{"formula": "ZrTaGe2", "sg": "Pmm2, no. 25", "xc": "DFT (PBE)", "electronic density of states near the Fermi level (within about 0.2 eV) [states/eV per atom]": 0.466, "Fermi-surface average of v_F [10⁵ m/s]": 5.700}
{"formula": "KSn4P3O12", "sg": "R3c, no. 161", "case": "ε_biax = +1.2% in the (0001) plane", "xc": "revTPSS", "remark": "doubtful: the result may have an error that comes from the set-up or the analysis", "m_e* [mₑ]": 1.40}
{"formula": "ScMn5Sn2C2", "sg": "I4/mmm", "xc": "PW91", "calculated band gap [eV]": 0.00}
{"formula": "GeSi11", "sg": "Pmm2", "case": "+2% uniaxial strain along [010]", "xc": "DFT (PBEsol)", "remark": "without LO-TO splitting", "highest-frequency Γ mode without LO–TO splitting [cm⁻¹]": 502}
{"formula": "ilmenite NaBiO3", "sg": "R-3", "xc": "DFT (PBEsol)", "cell parameter a [Å]": 5.606, "c-axis length [Å]": 16.00, "density [g/cc]": 6.403, "nearest-neighbor distance averaged over all atoms [Å]": 2.157, "experiment": "a = 5.56, c = 16.02 Å (diffraction), density 6.5 g/cm³ (given as relative density)"}
{"formula": "Mg3SeTe2", "sg": "Imm2, no. 44", "case": "uniaxial [100] strain of -1.5%", "xc": "PBEsol+D3(BJ)", "calculated min. direct gap [eV]": 2.037}
{"formula": "ordered Hf0.125Ti0.875Si", "sg": "Cm, no. 8", "xc": "DFT-LDA", "formation energy from the elements [eV atom⁻¹]": -0.85}
{"formula": "Pd5AlI2", "case": "2D form", "xc": "DFT (PBE)", "electronic density of states near the Fermi level (within about 0.2 eV) [states/eV per atom]": 0.365}
{"formula": "ordered In0.75Al0.25P", "sg": "Pmmm, no. 47", "xc": "PET-MAD-S 1.6 (machine-learned potential)", "formation energy from the elements [eV atom⁻¹]": 0.14}
{"formula": "TaWN2", "sg": "P3m1, no. 156", "case": "uniaxial [0001] strain of -1%", "xc": "r2SCAN meta-GGA", "mean transverse normal strain [%]": 0.511}
{"formula": "phenacite-type Ge3N4", "xc": "DFT (PBEsol)", "remark": "doubtful", "hole conductivity effective mass (directional harmonic mean) [mₑ]": 5.438}
{"formula": "TaSi3C2Ge2", "sg": "Cmm2", "case": "at 5 GPa", "xc": "DFT-LDA", "electronic density of states near the Fermi level (within about 0.2 eV) [states/eV per atom]": 0.321}
{"formula": "Li2TaNbO6", "sg": "C2", "case": "-3% biaxial strain in the (001) plane", "xc": "MACE-MPA-0 (machine-learned potential)", "strain energy [meV/atom]": 16.83, "mean in-plane stress σ_∥ (positive = tensile) [GPa]": -7.475}
{"formula": "rock salt AgCl", "sg": "Fm-3m, no. 225", "xc": "SevenNet-0 (machine-learned potential)", "incompressibility [GPa]": 40, "experiment": "bulk modulus 44.04 GPa (face centered cubic)"}
{"formula": "Pt7Au", "sg": "Fm-3m, no. 225", "xc": "DFT (PBEsol)", "formation energy from the elements [eV atom⁻¹]": 0.03}
{"formula": "Ga2AlN2Sb", "sg": "P3m1", "xc": "DFT (PBE)", "volume [Å3/atom]": 17.0}
{"formula": "HfZrNb2O8", "sg": "Pm", "case": "-1.5% uniaxial strain along [001]", "xc": "MACE-MPA-0 (machine-learned potential)", "strain energy [meV/atom]": 0.738, "axial stress under uniaxial loading (tensile positive) [GPa]": -1.373}
{"formula": "Fe3Pt2Ni5", "sg": "C2/m, no. 12", "case": "ε_biax = +4.5% in the (001) plane", "xc": "DFT-LDA", "electronic density of states near the Fermi level (within about 0.2 eV) [states/eV per atom]": 1.264, "spin polarisation of the electronic states near the Fermi level [%]": -67.32, "maximum local spin moment [μB]": 2.892}
{"formula": "InB3N4", "sg": "P-43m, no. 215", "xc": "RPBE", "remark": "doubtful", "hole conductivity effective mass (directional harmonic mean) [mₑ]": 0.986}
{"formula": "Si3C", "sg": "R3m", "case": "-3% uniaxial strain along [1-100]", "xc": "DFT (PBE)", "volume [Å3/atom]": 14.5}
{"formula": "LiPbAlBi2", "sg": "Pmmm, no. 47", "case": "under biaxial strain of +3.6% in the (001) plane, other dimensions fixed", "xc": "DFT-LDA", "nearest-neighbor distance averaged over all atoms [Å]": 2.929, "shortest bond length from Pb to its first coordination sphere [Å]": 3.004, "longest Pb–neighbour distance in the first coordination sphere [Å]": 3.556}
{"formula": "Cd3S2Te", "sg": "P3m1, no. 156", "case": "ε_biax = -2% in the (0001) plane", "xc": "CHGNet 0.3.0 (machine-learned potential)", "strain energy [meV/atom]": 3.547, "mean in-plane stress σ_∥ (positive = tensile) [GPa]": -0.873}
{"formula": "OsSbS", "sg": "P21/c, no. 14", "case": "uniaxial [100] strain of +4.5%", "xc": "HSE06@PBE", "calculated band gap [eV]": 1.66, "experiment": "unstrained OsSbS (P21/c): band gap 1.2 eV (powder, 300 K, handbook value)"}
{"formula": "In2GaSeS3", "sg": "P3m1", "xc": "r2SCAN+D3(BJ)", "cell parameter a [Å]": 3.946, "c-axis length [Å]": 12.80, "density [g/cc]": 4.565, "nearest-neighbor distance averaged over all atoms [Å]": 2.453, "shortest bond length from S to its first coordination sphere [Å]": 2.294, "longest S–neighbour distance in the first coordination sphere [Å]": 2.721}